DFT results

Crystal  Symmetry  Case  Theory  Cell volume per atom [A^3/atom]  experiment
hexagonal ZnKP  No. 194  -1% (0001) biaxial strain  PBE+D4  23.8  unstrained ZnKP (P63/mmc): volume 24.48 Å³/atom (diffraction)
monoclinic ZrGe2SiO8  No. 5  -  DFT (PBEsol)  16.9  -
fluorite-type Sn2Pt  No. 225  -1.6% (001) biaxial strain  DFT (PBEsol)  22.1  unstrained Sn2Pt (Fm-3m): volume 22.19 Å³/atom (diffraction)
rhombohedral Pb6PAs3  No. 166  -  DFT (PBEsol)  32.2  -
orthorhombic Zn5MgO6  No. 21  uniaxially strained by -1.5% along [001]  SevenNet-0 (machine-learned potential)  12.4  -
rhombohedral Cd2STe  No. 160  -  PET-OMAD-S (machine-learned potential)  29.2  -
Ru  -  at 4 gigapascals  DFT (PBE)  13.6  Ru (P63/mmc) at ambient pressure: volume 13.57 Å³/atom (diffraction)
NiAs-type BaO  -  -  MACE-MPA-0 (machine-learned potential)  21.6  -
rhombohedral Sn2AuIrZr2  No. 160  -  MACE-MPA-0 (machine-learned potential)  22.4  -
La5Pb3  P63/mcm  -1.2% biaxial strain in the (0001) plane  DFT (PBE)  35.1  -
tetragonal Al2Ni9Ge  No. 123  +0.75% (100) biaxial strain  SevenNet-l3i5 (machine-learned potential)  11.3  -
trigonal Al3Pt2  No. 164  -  EAM (force field)  16.4  -
tetragonal GaLaSrO4  No. 107  +1.5% (110) biaxial strain  DFT (PBEsol)  13.4  -
wurtzite InAs  P63mc  +1% biaxial strain in the (11-20) plane  DFT (PBEsol)  28.6  unstrained InAs (F-43m): volume 27.79 Å³/atom (diffraction)
monoclinic Ni2Pd2GeSi3  No. 6  -  MACE-MPA-0 (machine-learned potential)  13.8  -
SiGeC14  Imm2  -  DFT (PBE)  7.1  -
monoclinic ReMo3S6Se2  No. 8  -2.25% (100) biaxial strain  PBE+D3(BJ)  17.1  -
rhombohedral AlGaGd2O6  No. 146  -  MACE-MPA-0 (machine-learned potential)  12.2  -
MnNF  Pmn21  -  DFT (PBEsol)  10.5  -
Ge3ZrO8  I-42m  -  DFT (PBEsol)  10.0  -
tetragonal NbLaO4  No. 115  -  DFT (PBE)  12.9  NbLaO4 (C2/c): volume 13.95 Å³/atom (diffraction)
tetragonal Y2Se2Te  No. 119  at 2 gigapascals  PET-MAD-S 1.6+D3(BJ) (machine-learned potential)  32.3  -
2H-SiGe  -  -  Tersoff (force field)  21.3  -
L10 CuNi  -  -  MS2  10.7  -
tetragonal Zr2TaP3  No. 139  -  DFT (PBEsol)  17.1  -
Ru11Rh  Amm2  -  r2SCAN meta-GGA  13.5  -
rhombohedral ScSbSe2Te  No. 160  uniaxially strained by +2.25% along [1-100]  DFT-LDA  25.9  -
Ca6As2Cl3Br3  Pmmm  -1.5% biaxial strain in the (001) plane  PET-OMat-S+D3(BJ) (machine-learned potential)  27.1  -
W2MoO9  P-3m1  +1% biaxial strain in the (0001) plane  PET-OMat-S (machine-learned potential)  14.3  -
cubic ZnCa3O4  No. 221  -  MACE-MPA-0+D3(BJ) (machine-learned potential)  12.8  -
cubic BaF2  No. 225  -  r2SCAN meta-GGA  20.0  volume 19.86 Å³/atom (diffraction)
Cs3CuF5  P4/mbm  +1.5% uniaxial strain along [110]  PET-OMat-S (machine-learned potential)  23.8  -